Crystal  Space group  Case  measured  Theory  Valence band maximum below the vacuum level [eV]
rutile (TiO2)  -  (001) facet, 4.5 Å slab  ionisation energy 7.36 eV (single crystal, (001) face, photoelectron spectroscopy)  GGA-PBE  5.43
(110)-oriented chalcopyrite InCuSe2 surface  I-42d  4.2 Å slab  InCuSe2 (I-42d): ionisation energy 5.65 eV (single crystal, (011) face, photoelectron spectroscopy)  LDA  5.34
Ge2SeTe  P21/m  sheet, 1 layer  -  r2SCAN+rVV10  4.53
(11-20)-oriented rhombohedral ordered Cd0.2Zn0.8S0.6Te0.4 surface  R3m  4.1 Å slab  -  GGA-PBE  5.77
monoclinic MnC2O6  P21/c  2D sheet, 2 layers thick  -  LDA+U  8.65
Tl2TiF6  P-3m1  (11-20) surface, 5.9 Å film  -  PBEsol+U  7.44
(110)-oriented AlSb surface  -  17.4 Å slab  ionisation energy 5.22 eV (single crystal, (110) face, 2e+17 carriers per cm³, 300 K, p-type, photoemission threshold)  LDA  5.03
As2Se3  R-3m  sheet, 1 layer  -  LDA  5.24
(11-20)-oriented trigonal GaAgO2 surface  P3m1  9.4 Å slab  -  GGA-PBEsol  5.95
(11-20)-oriented rhombohedral AlBN2 surface  R3m  8.5 Å slab  -  r²SCAN  5.21
galena (PbS)  Fm-3m  (001) surface, 8.9 Å film  PbS (Fm-3m): ionisation energy 5 eV (photoemission threshold)  GGA-PBEsol  4.43
InGaPAs  Pm  (010) surface, 18.3 Å film  -  GGA-PBE  4.93
InGaO3  R-3  (0001) surface, 9.4 Å film  -  GGA-PBEsol  6.43
(010)-oriented monoclinic Rh3LiNa2O6 surface  C2/m  14.1 Å slab  -  revPBE  3.21
MgZnCl4  -  sheet  -  GGA-PBE  7.95
GaN  -  (10-10) film, about 8 Å thick, with In for the outermost Ga  -  PBE0@PBE  5.92
ZrO2  P42/nmc  (100) surface, 5.4 Å film  -  HSE06@PBE  5.89
(001)-oriented rock-salt LaAs surface  Fm-3m  6.2 Å slab  -  GGA-PBE  3.64
monoclinic InSe  C2/m  2D sheet, 2 layers thick  -  r2SCAN+D4  5.64
(110)-oriented tetragonal TaBiO4 surface  I41/amd  8.0 Å slab  -  GGA-PBE  7.38
(11-20)-oriented trigonal Al2AsBi surface  P3m1  12.8 Å slab  -  PBE+D3  4.39
Zr2O2STe  P21  (100) surface, 17.4 Å film  -  HSE06@PBE  5.77
(100)-oriented orthorhombic BaS2 surface  Cmmm  8.6 Å slab  -  PBEsol+D3  3.40
ZnO  -  thin (10-10)-oriented layer, ca. 11 Å thick  -  HSE06@PBE  7.35